Computed values

We ran r²SCAN+rVV10 on AuGaO2 (space group I41/a) and found that its cell volume per atom is 13.8 Å^3/atom. When orthorhombic Cs₄Au₃NH₂ (space group #38) is calculated with r²SCAN+rVV10, the ρ is 6.69 g/cm3, the E_hull (compound itself excluded from the hull) is 15 meV per atom and the cohesive energy of the solid is 2.76 eV per atom. When rhombohedral iridium platinum boride IrPt₂B₂ (space group #160) is calculated with DFT (r2SCAN), the ρ is 16.70 g/cm3, the E_hull (compound itself excluded from the hull) is 51 meV per atom, the cohesive energy of the solid is 6.40 eV per atom and the total DOS at the Fermi energy is 0.36 per eV per atom. We ran DFT (r2SCAN) on Ca2ThSi6 (space group P-3m1) and found that its enthalpy of formation is -0.44 eV per atom. When RbHSO4·H2O (space group P1) is calculated with rev-vdW-DF2, the cell volume per atom is 12.7 Å^3/atom. When rhombohedral lead magnesium titanium oxide PbMgTi₂O₆ (space group #148) is calculated with r²SCAN+rVV10, the enthalpy of formation is -2.91 eV per atom. When orthorhombic lutetium copper sulfide LuCuS₂ (space group #62) is calculated with hybrid DFT (HSE06), the calculated energy band gap is 2.79 eV. We ran hybrid DFT (HSE06) on monoclinic lanthanum scandium aluminum oxide La₂ScAlO₆ (space group #12) and found that its enthalpy of formation is -3.54 eV per atom. We ran DFT-PBEsol on orthorhombic potassium silver oxide KAgO (space group #36) and found that its cell volume per atom is 24.5 Å^3/atom. As measured, KAgO (I-4m2) has a volume of 22.34 Å³/atom (diffraction). We ran DFT (r2SCAN) on RbPb2 (space group Imma) and found that its enthalpy of formation is -0.25 eV per atom. When monoclinic potassium cobalt iodide K₂CoI₄ (space group #4) is calculated with r²SCAN+U+rVV10, the enthalpy of formation is -1.10 eV per atom. When Sc2Ta6Be2C9 (space group R-3m) is calculated with DFT (r2SCAN), the enthalpy of formation is -0.69 eV per atom. When Rb2NiMn2O6 (space group C2/m) is calculated with DFT (r2SCAN), the cell volume per atom is 13.2 Å^3/atom. We ran DFT (r2SCAN) on monoclinic gold titanium fluoride AuTiF₅ (space group #5) and found that its cell volume per atom is 15.3 Å^3/atom. When CsNi2OF5 (space group I-4m2) is calculated with r²SCAN+U, the enthalpy of formation is -2.05 eV per atom. We ran DFT (r2SCAN) on Pt2Sn4Bi3 (space group R-3m) and found that its enthalpy of formation is -0.22 eV per atom. We ran DFT (r2SCAN) on rhombohedral scandium zirconium tantalum boride ScZrTaB₆ (space group #160) and found that its net magnetization is 0.00 μ_B/atom. We ran DFT (r2SCAN) on hexagonal manganese molybdenum oxide MnMo₂O₇ (space group #187) and found that its enthalpy of formation is -2.04 eV per atom. We ran DFT (r2SCAN) on orthorhombic sodium oxide Na₂O₂ (space group #71) and found that its cell volume per atom is 12.9 Å^3/atom. As measured, Na2O2 (P-62m) has a volume of 12.40 Å³/atom (diffraction). When triclinic As₃S₆Br (space group #1) is calculated with r²SCAN+D4, the net magnetization is 0.00 μ_B/atom. We ran DFT-PBE on hexagonal magnesium titanium boride MgTi₂B₆ (space group #191) and found that its enthalpy of formation is -0.74 eV per atom. When Li2Ni3CuGe2 (space group P-4m2) is calculated with DFT (r2SCAN), the enthalpy of formation is -0.27 eV per atom. When orthorhombic Th-Pd-Pt compound ThPdPt₂ (space group #63) is calculated with DFT (r2SCAN), the cell volume per atom is 18.7 Å^3/atom. We ran HSEsol on cubic potassium strontium tin chloride KSr₃SnCl₃ (space group #221) and found that its enthalpy of formation is -1.76 eV per atom.